First-principles data

[r2SCAN+SOC] ordered Hf0.5Ti0.5C in P4/mmm, tetragonal: density of states within about 0.2 eV of the Fermi level = 0.127 states/eV per atom
[GGA-PBEsol] ordered Ge0.25Si0.75 in Cmcm, orthorhombic, uniaxial ε_[001] = +4.5%, ε⊥ = 0: calculated smallest direct gap = 0.184 eV
[optB88-vdW] CdI2-type hafnium diselenide, shear strain of +3.6% between the [11-20] and [0001] directions (remark: without LO-TO splitting): top optical phonon = 212 cm-1
[PBE0@PBE] delta-H3AlO3, biaxially strained by -2% in the (001) plane: calculated band gap = 8.6 eV
[GGA-PBE] NbTiZrN3 in I4mm, tetragonal, biaxially strained by +0.5% in the (001) plane: volume = 11 Å³/atom
[optB88-vdW] 1T-NbTe2 in P-3m1: volume = 28 Å³/atom; vs experiment: NbTe2 (C2/m): volume 26.20 Å³/atom (diffraction)
[GGA-PBEsol] NiAs-type titanium monoantimonide, +3% [0001] uniaxial strain: lattice constant a = 3.927 Å, lattice constant c = 6.397 Å, density = 6.594 g/cm³, mean distance to the nearest neighbour = 2.774 Å, shortest distance from Sb to its first shell of neighbours = 2.774 Å, longest distance from Sb to its first shell of neighbours = 2.774 Å; vs experiment: unstrained TiSb (NiAs type, P63/mmc): a = 4.07 Å (X-ray diffraction)
[r²SCAN] Hf2TiO6 in P-3m1: volume = 10 Å³/atom
[GGA-PBEsol] PbPSe3 in P2_1/c, monoclinic (remark: doubtful: the k-points may have missed a band edge, or a crossing of bands): mean electron mass = 0.74 m_e
[r²SCAN] ordered InP0.6Sb0.4 in R3m, rhombohedral: energy of formation = -0.3 eV/atom
[PBE+D3(BJ)] sulphur (S) in P3_121, trigonal, biaxially strained by +2.4% in the (11-20) plane: lowest optical phonon at the zone centre (negative if imaginary) = 121.9 cm⁻¹
[GW (G0W0 from PBE)] ordered Mg0.5Zn0.5O in P3m1, trigonal, under an applied pressure of 10 GPa: calculated smallest direct gap = 3.741 eV; vs experiment: Mg0.5Zn0.5O (alloy, P63mc): band gap 4.5 eV (film)
[GGA-PBEsol] Cu2Ba2CS in P-6m2, hexagonal: energy of formation = -0.2 eV/atom
[GGA-PBE] magnesium peroxide (MgO2) in Pa-3, cubic: energy relative to the R-3m structure = -66.29 meV/atom
[PET-OMAD-S (machine-learned potential)] NbScSr4Se8 in C2/m, monoclinic: volume = 28 Å³/atom
[GGA-PBE] Al2CS in R3m, +2% uniaxial strain along [11-20], other dimensions held: lowest optical phonon at the zone centre (negative if imaginary) = 149.5 cm⁻¹
[PBE+U] barium nickel pyrophosphate (BaNiP2O7) in P-1, triclinic: net moment = 0.2 μB/atom
[GGA-PBEsol] lanthanum tantalate (LaTaO4) in Cmc2_1, orthorhombic, under an applied pressure of 6 GPa: hole mass (harmonic mean over directions) = 1.381 m_e
[GGA-PBEsol] CuRuTi2 in P4mm, tetragonal: volume = 14 Å³/atom
[PET-OMat-S+D3(BJ) (machine-learned potential)] zinc silicon nitride (ZnSiN2) in R3m, rhombohedral, biaxially strained by -2.4% in the (0001) plane: volume = 10 Å³/atom
[PBE+U] SnMn2NaF9 in C2/c, monoclinic: volume = 14 Å³/atom
[GFN1-xTB (tight binding)] zinc blende germanium carbide in F-43m, cubic: calculated band gap = 3.0 eV
[r2SCAN+rVV10] Al4N3P in P3m1 (remark: doubtful): density of states within about 0.4 eV of the Fermi level = 0.293 states/eV per atom
[PET-MAD-S 1.6 (machine-learned potential)] Pb2LiRbCl6 in P4/mmm, tetragonal: volume = 36 Å³/atom